First-principles data

| formula | space group | system | theory | computed energy band gap [eV] | expt. |
|---|---|---|---|---|---|
| tetragonal MgTaIr<sub>2</sub> | P4/mmm, no. 123 | - | HISS+SOC | 0.00 | - |
| Ni3Li | Pmm2 | - | PBEsol+DMFT | 0.00 | - |
| monoclinic Cu<sub>3</sub>Al<sub>2</sub>GaSe<sub>6</sub> | C2, no. 5 | lattice parameters set to Cu<sub>3</sub>Al<sub>2</sub>InSe<sub>6</sub> values | r2SCAN0 | 2.36 | - |
| orthorhombic In<sub>5</sub>AlP<sub>5</sub>Sb | Pmm2, no. 25 | +2% [100] uniaxial strain, lateral dimensions fixed | HSE06 | 0.78 | - |
| orthorhombic Ca<sub>4</sub>HgTe<sub>4</sub>S | Immm, no. 71 | - | GLLB-SC | 0.71 | - |
| Y2H2FBr3 | P3m1 | on the lattice of Sc2H2FBr3 | HSE06+D3 | 4.42 | - |
| palmierite-type Ba<sub>3</sub>Nb<sub>2</sub>O<sub>8</sub> | - | -1% biaxial strain parallel to (0001) | r2SCAN | 5.30 | - |
| cubic InAt | Fm-3m, no. 225 | - | r2SCAN+SOC | 0.73 | - |
| trigonal Ga<sub>5</sub>AlN<sub>3</sub>As<sub>3</sub> | P3m1, no. 156 | - | MVS | 0.00 | - |
| tetragonal SrMoSe<sub>4</sub> | I4<sub>1</sub>/amd, no. 141 | - | AM05 | 0.65 | - |
| SrCu2SiS4 | P-42c | at 6 GPa | HSE12s | 2.22 | SrCu2SiS4 (trigonal) at ambient pressure: band gap = 3.4 eV |
| cubic Fe<sub>2</sub>MnPt | Fm-3m, no. 225 | - | MS-PBEl | 0.00 | - |
| tetragonal Mn<sub>5</sub>Si<sub>2</sub>Al | I4/mmm, no. 139 | - | PBEsol | 0.00 | - |
| chalcopyrite CdSiP<sub>2</sub> | - | -1.5% biaxial strain parallel to (001) | HSE06 | 2.17 | unstrained CdSiP2 (chalcopyrite, I-42d): band gap = 2.15 eV |
| Ga2S2Te | I41md | -3% biaxial strain in the (110) plane, other dimensions held | GLLB-SC | 3.31 | - |
| CsErCdTe3 | Cmcm | - | BEEF-vdW | 0.00 | - |
| hexagonal Ti<sub>4</sub>PbSb | P-6m2, no. 187 | - | optB88-vdW | 0.00 | - |
| Ta2CrFeRu2 | C2/m | - | LDA (VWN) | 0.00 | - |
| rhombohedral Sr<sub>2</sub>CuO<sub>2</sub>I | R-3m, no. 166 | - | evGW0@r2SCAN | 4.09 | - |
| orthorhombic NaCuSe | Cmme, no. 67 | -1% biaxial strain parallel to (001) | WC | 1.66 | - |
| monoclinic C<sub>5</sub>FeO<sub>5</sub> | C2/c, no. 15 | +1.2% biaxial strain parallel to (100) | HSE06+D3 | 4.91 | - |
| monoclinic C<sub>4</sub>H<sub>8</sub>CuN<sub>2</sub>O<sub>4</sub> | P2<sub>1</sub>/c, no. 14 | at 2 gigapascals | HSE06+D3 | 3.99 | - |
| rhombohedral K<sub>2</sub>SrBe<sub>2</sub>F<sub>8</sub> | R-3m, no. 166 | - | r2SCAN0 | 10.78 | - |
| trigonal Zr<sub>3</sub>SSe<sub>3</sub>Te<sub>2</sub> | P3m1, no. 156 | +1.2% biaxial strain parallel to (0001) | r2SCAN+D3(BJ) | 0.00 | - |